Computed values

A neutral missing Ga atom in a sheet of GaS (36-atom cell, Ga-rich) was studied in GGA-PBE, where its ΔE$_f$ equals 3.5 eV.
Within GGA-PBE, MnP-type NiSi is found to have a volume of 12 A^3/atom. In experiments on NiSi (Pnma), the volume is 12.10 Å³/atom (diffraction).
Within HSE06@PBE, the ordered GeS$_{0.5}$Te$_{0.5}$ (11$\bar{2}$0) surface (R3m) (6.0 Å film) is found to have an electron affinity χ of 4.0 eV.
Within WC, the wurtzite InSb (10$\bar{1}$0) surface (16.2 Å film) is found to have an electron affinity χ of 4.2 eV. In experiments on InSb (zincblende, F-43m), the electron affinity is 4.59 eV (298 K).